DFT results

Ca2MgGe2O7(101) slab (P-42_1m); DFT (r2SCAN); γ_surf: 0.90 J/m^2
Y4HgSe2 (Cmcm); r2SCAN+rVV10; atomic volume: 26.4 Å³ per atom
YMgAl(30-31) slab (P-62m); DFT (r2SCAN); γ_surf: 1.30 J/m^2
Hf4SnC3 (P63/mmc), (0001) surface; RPBE; carbon adsorption energy calculated with the RPBE functional: 1.11 eV
pyrochlore Mn2Sc2O7; DFT (r2SCAN); calculated E_g (direct): 2.28 eV
V3Mn3Si2 (R3m); DFT (r2SCAN); net spin moment: 0.50 μ_B/atom
BaSrInNbO6 (F-43m); hybrid DFT (HSE06); calculated band gap: 5.18 eV
cubic SrRuO3 (Pm-3m); DFT (r2SCAN); net spin moment: 0.42 μ_B/atom [experiment: SrRuO3 (orthorhombic perovskite, Pnma): saturation moment per atom = 0.32 μB (single crystal, magnetization)]